orthorhombic Mn4Co2PdNi (Amm2); GGA-PBEsol; mean density of states in a window of roughly ±0.2 eV centred on E_F 0.558 states/eV per atom; spin polarization ratio near the Fermi energy 56.92 %; largest local magnetic moment (spin contribution) 3.371 μ_B
beta-tridymite SiO2, shear strain of +2.4% between the [1-100] and [0001] directions; r2SCAN meta-GGA (remark: doubtful); hole effective mass m_h* harmonically averaged over directions 1.472 m_e
tetragonal VMn2Ge (P4/mmm); GGA-PBEsol; volume per atom 11.6 A^3/atom
tetragonal Fe6CoSi (P4/mmm), biaxially strained by +1.5% in the (110) plane; r2SCAN meta-GGA; net magnetic moment μ 2.06 μB/atom
trigonal GaS (P-3m1); r2SCAN+D3(BJ); elastic stiffness constant C33 41.03 GPa; elastic stiffness constant C44 11.42 GPa; ν_VRH 0.241
tetragonal GeSe2 (I-42d), biaxially strained by -0.5% in the (110) plane; HSE06 hybrid DFT; length of lattice vector a 6.012 Å; c 9.470 Å; calculated density 4.475 g/cc; ⟨d_NN⟩ 2.368 Å; smallest first-neighbour distance of germanium 2.368 Å; maximum distance from Ge to its first-shell neighbors 2.368 Å [lab value: unstrained GeSe2 (I-42d): a = 5.731, c = 9.691 Å (powder X-ray diffraction); unstrained GeSe2 (amorphous): density = 4.16 g/cm³ (293 K)]
ZrW2MoC4 (C2/m); r2SCAN meta-GGA (remark: doubtful: the cells may differ in a second way, such as a distortion that only some of them made, so their differences needn't come from the stated change); ⟨d_NN⟩ 2.150 Å; length of lattice vector a 10.39 Å; cell length b 3.115 Å; c 5.521 Å; conventional unit-cell parameter β 99.37 °; mean bond length between the Mo site and its 6 nearest neighbours 2.235 Å
tetragonal BaIn6Sn2 (P4/mmm); r2SCAN+SOC; volume per atom 29.5 A^3/atom
monoclinic Y3In4Al2 (C2/m); PET-OMat-S (machine-learned potential); minimum optical phonon frequency ω_min at the Γ point (imaginary modes negative) 47.75 cm-1
tetragonal Ba6SiGeO2 (I-42m), ε_[110] = +1.5%, uniaxial; r2SCAN meta-GGA; strain energy 1.099 meV per atom; uniaxial stress (tension positive) 0.855 GPa
trigonal SnBr2O3S2 (P3121); HSE06+D3(BJ); calculated minimum direct energy gap 1.785 eV
monoclinic Ca2Pb4Se3S3 (P2/m); DFT-LDA; conduction-band effective mass 0.19 m_e
orthorhombic InSb (Cmcm), at a pressure of 1 GPa; r2SCAN meta-GGA; maximum distance from Sb to its first-shell neighbors 3.963 Å; relative volume change -2.388 %
tetragonal AgScF4 (P4/mmm); vdW-DF-C09; calculated minimum direct energy gap 2.674 eV
rhombohedral SrCoF6 (R-3m); LDA+U; calculated energy gap 0.76 eV
monoclinic AuSb (P21/m); BLYP (remark: doubtful: it includes the strain energy of another functional's geometry); formation energy 0.11 eV atom⁻¹
rhombohedral MgFeCl6 (R-3), alternating spin-up and spin-down (10-11) planes; GGA-PBEsol; mean density of states in a window of roughly ±0.4 eV centred on E_F 0.500 states/eV per atom; largest local magnetic moment (spin contribution) 1.644 μ_B; energy difference E − E(FM start) 15.50 meV per Fe atom
RbIrS2 (P-3m1); GGA-PBEsol; volume per atom 21.0 A^3/atom
CdSiP2 (I-42d), +1.5% biaxial strain in the (001) plane; r2SCAN meta-GGA; calculated minimum direct energy gap 1.469 eV [lab value: unstrained CdSiP2 (chalcopyrite, I-42d): smallest direct gap = 2.71 eV (90 K, thermoreflectance)]
Ti2Mo2CN (Imm2); r2SCAN meta-GGA; mean density of states in a window of roughly ±0.2 eV centred on E_F 0.746 states/eV per atom
tetragonal HfRh6Sn (P4/mmm); r2SCAN meta-GGA; calculated energy gap 0.00 eV
trigonal Ta3WTi2C6 (P-3m1); HSE06 hybrid DFT; mean density of states in a window of roughly ±0.4 eV centred on E_F 0.257 states/eV per atom; modulus of rigidity (Hill average) 228.4 GPa; Young's modulus (Voigt–Reuss–Hill average) 557.4 GPa; elastic stiffness constant C11 632.4 GPa; elastic stiffness constant C12 173.3 GPa; elastic stiffness constant C13 192.6 GPa
monoclinic FeNb2TeS5 (Cm); HISS; largest local magnetic moment (spin contribution) 2.701 μ_B
rhombohedral NiAu (R-3m), same cell size and shape as PtAu; MS-B86bl; calculated energy gap 0.00 eV